First-principles data

Within PBE+D3(BJ), InGaSe$_2$ in #160 is found to have an average volume per atom of 26.7 A^3/atom.
In the lab, FeSi0.5Ge0.5 (alloy, P213) at ambient pressure shows a saturation moment per atom of 0.1 μB (polycrystal, spontaneous moment). Within DFT (PBE), Fe$_2$GeSi in #4 (at 3 GPa) is found to have a net spin moment of 0.49 μB/atom.
Experiment gives PtS2 (P-3m1) a highest zone-centre phonon of 343 cm⁻¹ (film, Raman). Within DFT-LDA, PtS$_2$ in #164 (+1.6% uniaxial strain along [1-100], other dimensions held) (remark: without LO-TO splitting) is found to have a maximum zone-center phonon frequency (no LO-TO splitting) of 350 1/cm.
CdZnSSe in #156 was studied in Stillinger-Weber (force field), where its average volume per atom equals 23.6 A^3/atom.